Simulation summary

Crystal; Space group; Functional; Computed E_gap [eV]; measured
half-Heusler NiSnZr; F-43m; vdW-DF-cx; 0.5; band gap = 0.45 eV (half-Heusler, single crystal, optical reflectivity with Kramers-Kronig analysis)